cadmium metagermanate (R-3c, #167), lattice fixed to that of ZnGeO3 by DFT-HSE06 → computed minimum direct band gap 3.868 eV
C4H9PO4Se (Pc, #7), pressure: 2 GPa by evGW@r²SCAN → computed E_g 7.1 eV
Pt2Ga2Sn (P-3m1, #164) by DFT-HSE06 → electronic density of states near the Fermi level (within about 0.2 eV) 0.203 states/eV per atom
PuO2 (I41/amd) by DFT-PBEsol → average volume per atom 17 Å3/atom; vs experiment: PuO2 (Fm-3m): volume 13.09 Å³/atom (diffraction)